Calculated properties

At the HSE06 level, gallium orthophosphate in P21/c shows a calculated Eg^dir of 6.74 eV, a ρ_calc of 2.85 g/cm^3 and a signed distance to the hull of all other phases (positive above) of 7 meV per atom. When GaPO4 (P3121) is measured, the band gap is 7.1 eV. When GaPO4 (trigonal (quartz form), P3121) is measured, the density is 3.54 g/cm³ (X-ray density).
At the r2SCAN level, Ba3SiO4(O2) in C2/c shows a ρ_calc of 5.32 g/cm^3, a signed distance to the hull of all other phases (positive above) of 72 meV per atom and a cohesive energy of 5.62 eV per atom.